Compound & Space group & System & Theory & Calculated band-gap energy [eV] & experiment \\
\hline
HgSeSn$_{3}$Te$_{3}$ & Amm2 & - & DFT-r2SCAN & 0.00 & - \\
Ca$_{2}$CsP$_{2}$Rb & P4mm & - & DFT (LDA) & 1.30 & - \\
O$_{6}$SnTeZn & P312 & lattice parameters set to CdSnTeO$_{6}$ values & DD-r²SCANH & 3.99 & - \\
MnNi$_{4}$Pt & Cmmm & uniaxially strained by +1.5% along [100] & DFT-HSE06 & 0.00 & - \\
GeIn$_{4}$S$_{3}$ & I4/mmm & uniaxially strained by -1% along [100] & r²SCAN+rVV10 & 0.00 & - \\
ZrRhNiCu & Pmmm & +4.5% uniaxial strain along [001], other dimensions held & PBEsol+DMFT & 0.00 & - \\
Ga$_{3}$P$_{2}$Sb & P$\bar{4}$m2 & - & DFT-r2SCAN & 0.75 & Ga3P2Sb (alloy, F-43m): band gap = 1.7 eV (film, spectroscopic ellipsometry) \\
Mg4LaZn3 & P4/mmm & - & r²SCAN+SOC & 0.00 & - \\